DFT results

* ZrSi2-type Ge2Hf, -2% uniaxial strain along [001]: MACE-MPA-0 (machine-learned potential) atomic volume 17.7 Å³/atom [measured: unstrained Ge2Hf (Cmcm): volume = 18.03 Å³/atom (diffraction)]
* Co2IrLa (No. 12): WC calculated energy band gap 0.00 eV